wurtzite InN [P63mc] was studied in vdW-DF-C09 (remark: doubtful: it includes the strain energy of another functional's geometry), where its heat of formation equals -0.2 eV/atom. In experiments on it, the formation enthalpy is -17 kJ/mol, or -0.089 eV/atom (298 K, Barin thermochemical tables).
Within DFT (r2SCAN), niobium monophosphide [I41md] (remark: doubtful: it includes the strain energy of another functional's geometry) is found to have a heat of formation of -1.1 eV/atom.
Within MACE-MPA-0 (machine-learned potential), NbMo3Co8 [P-4m2] is found to have a heat of formation of 0.0 eV/atom.
Within DFT (LDA), brucite MgH2O2 (remark: doubtful: it includes the strain energy of another functional's geometry) is found to have a heat of formation of -2.0 eV/atom. Measurements on it find a formation enthalpy of -924.54 kJ/mol (298.15 K).
Pb3Si5 [R3m] was studied in DFT-PBE, where its heat of formation equals 0.4 eV/atom.
Within PET-MAD-S 1.6 (machine-learned potential), Ga2NAs [R3m] is found to have a heat of formation of 0.1 eV/atom.
Within DFT-PBE, FeTaO4 [C2/m] is found to have a heat of formation of -2.2 eV/atom.
ordered ZnS0.75Se0.25 [Pmm2] was studied in DFT-PBEsol, where its heat of formation equals -0.8 eV/atom.
C54 TiGe2 [Fddd] was studied in r2SCAN+D3(BJ)-ATM, where its heat of formation equals -0.4 eV/atom.
Within PBE+D3(BJ), alpha-cesium lead trichloride is found to have a heat of formation of -1.6 eV/atom.
ordered Ge0.8Si0.2 [Imm2] was studied in DFT-PBEsol, where its heat of formation equals 0.0 eV/atom.
Within PET-OMAD-S (machine-learned potential), Nb2CN [P4/mmm] is found to have a heat of formation of -0.9 eV/atom.
Within TPSS, ordered Sn0.5Ge0.5O2 [P21/c] (remark: doubtful: it includes the strain energy of another functional's geometry) is found to have a heat of formation of -1.7 eV/atom.
Within DFT (LDA), Sn2SSe2Te [Pm] (remark: doubtful: it includes the strain energy of another functional's geometry) is found to have a heat of formation of -0.3 eV/atom.
Within DFT (LDA), Si3CGe2 [I-4m2] (remark: doubtful: it includes the strain energy of another functional's geometry) is found to have a heat of formation of 0.3 eV/atom.
PdAg2ZnAl4 [Amm2] was studied in DFT-PBE (remark: doubtful: it includes the strain energy of another functional's geometry), where its heat of formation equals -0.2 eV/atom.